{"compound": "MgZnTe2", "space_group": "P-4m2, tetragonal", "system": "m/n superlattice, m = 3, n = 3", "method": "r²SCAN", "V/N [Å³/atom]": 31.1}
{"compound": "SnPbGe7Si", "space_group": "Cm", "method": "GFN1-xTB (tight binding)", "V/N [Å³/atom]": 26.2}
{"compound": "CsRbNa2S2", "space_group": "P4mm, tetragonal", "method": "LDA", "V/N [Å³/atom]": 26.7}
{"compound": "BaBeSi", "space_group": "Pnma, orthorhombic", "method": "PET-OMAD-S (machine-learned potential)", "V/N [Å³/atom]": 24.6}
{"compound": "Th3P4-type hafnium(IV) nitride", "system": "+3% strain applied along the [110] axis", "experimental value": "unstrained Hf3N4 (I-43d): volume = 10.75 Å³/atom (diffraction)", "method": "PET-OMAD-S (machine-learned potential)", "V/N [Å³/atom]": 10.6}
{"compound": "rock-salt gallium(II) telluride", "experimental value": "GaTe (C2/m): volume = 29.94 Å³/atom (diffraction)", "method": "LDA", "V/N [Å³/atom]": 24.3}
{"compound": "Si5C", "space_group": "P3m1, trigonal", "method": "MACE-MPA-0 (machine-learned potential)", "V/N [Å³/atom]": 17.0}
{"compound": "HfZrC", "space_group": "Pmn21, orthorhombic", "method": "r2SCAN+SOC", "V/N [Å³/atom]": 16.8}
{"compound": "TiNbMoGa", "space_group": "P4mm, tetragonal", "method": "r²SCAN", "V/N [Å³/atom]": 16.1}
{"compound": "Li3YSc2S3Te3", "space_group": "P31m, trigonal", "system": "(10-10)-plane biaxial strain: +0.8%", "method": "GGA-PBEsol", "V/N [Å³/atom]": 24.3}
{"compound": "CaTi2Ir2", "space_group": "I4/mmm, tetragonal", "method": "r²SCAN", "V/N [Å³/atom]": 19.4}
{"compound": "rutile stannic oxide", "experimental value": "volume = 11.91 Å³/atom (diffraction)", "method": "LDA", "V/N [Å³/atom]": 11.7}
{"compound": "rock-salt magnesium sulphide", "experimental value": "volume = 17.61 Å³/atom (diffraction)", "method": "r²SCAN", "V/N [Å³/atom]": 17.5}
{"compound": "Fe3Al2Sn", "space_group": "P-3m1", "method": "WC", "V/N [Å³/atom]": 12.6}
{"compound": "Cd3MgSTe3", "space_group": "R3m, rhombohedral", "method": "LDA", "V/N [Å³/atom]": 31.0}
{"compound": "TiCu3", "space_group": "P63/mmc, hexagonal", "method": "r2SCAN+SOC", "V/N [Å³/atom]": 12.8}